First-principles data

Cu3S2Se (R3m)
functional: SevenNet-0 (machine-learned potential)
Voigt–Reuss–Hill shear modulus: 14.03 GPa
Young's modulus E in the Hill approximation: 39.78 GPa
elastic constant C11: 94.75 GPa
elastic constant C12: 71.56 GPa
elastic constant C13: 69.32 GPa
elastic constant C33: 123.3 GPa

Al3As2CuSe2 (P-4m2)
functional: DFT-r2SCAN
frequency of the lowest Γ-point optical mode (negative values denote imaginary frequencies): 61.35 cm^-1
mean phonon thermal conductivity κ_ph at a temperature of 300 K: 10.59 W m⁻¹ K⁻¹
κ_L perpendicular to c at 300 K: 12.66 W m⁻¹ K⁻¹
κ_L along the c axis at 300 K: 6.440 W m⁻¹ K⁻¹
Tr(κ_L)/3 at 300 K with zero isotopic mass variance: 10.74 W m⁻¹ K⁻¹

Ca2O7V2 (P-1), ε_[010] = -1.5%, uniaxial
functional: DFT-HSE06
calculated minimum vertical band gap: 4.593 eV
measured: unstrained Ca2O7V2 (P-1): band gap 2.67 eV (powder, UV-visible absorption edge)

CoRh2Au (I-4m2)
functional: DFT-HSE06
speed of sound (shear waves, polycrystal): 2.027 km s⁻¹
Debye temperature from elastic constants: 277.4 K

tetragonal CHN (I4mm), P = 6 GPa
functional: vdW-DF-C09
remark: without LO-TO splitting
highest phonon wavenumber at q = 0 (without LO–TO splitting): 2717 cm^-1

As3Ga3NSb (Amm2)
functional: DFT-HSE06
calculated band gap: 0.00 eV

KSrZr2O6 (P4/mmm)
functional: OFR2
formation energy per atom: -2.96 eV atom⁻¹

Cr2MoRh9 (P-3m1)
functional: PET-OMat-S (machine-learned potential)
V/N: 13.9 Å3/atom

NaAgYInI6 (R3), -1% biaxial strain in the (0001) plane
functional: PET-MAD-S 1.6 (machine-learned potential)
strain energy: 0.557 meV/atom
average in-plane stress (σ_xx + σ_yy)/2 (tensile > 0): -0.229 GPa

MgS2Se2Zn3 (R3m), uniaxial ε_[0001] = +1%, ε_⊥ = 0
functional: DFT-PBEsol
frequency of the lowest Γ-point optical mode (negative values denote imaginary frequencies): 44.06 cm^-1
mean electronic dielectric constant ε_∞: 6.115
n_∞ (orientational average): 2.473
optical anisotropy Δn (n_e − n_o): -0.012

Mg2Pd (I4/mmm), with the lattice vectors of Ti2Pd
functional: DFT-r2SCAN
remark: without LO-TO splitting
highest phonon wavenumber at q = 0 (without LO–TO splitting): 351 cm^-1

Al4CoPt3 (R3), P = 6 GPa
functional: DFT (LDA)
N(E) within ~0.2 eV of E_F: 0.589 states/eV per atom

AgGaP2S2Se4 (C2)
functional: optB88-vdW
V/N: 23.6 Å3/atom

ZrTi3 (Cmcm)
functional: DFT-PBEsol
V/N: 18.2 Å3/atom

BBa2ClO3 (P-3m1)
functional: MACE-MPA-0 (machine-learned potential)
V/N: 20.8 Å3/atom

GeLaZn (P6/mmm)
functional: vdW-DF-C09
N(E) within ~0.2 eV of E_F: 0.701 states/eV per atom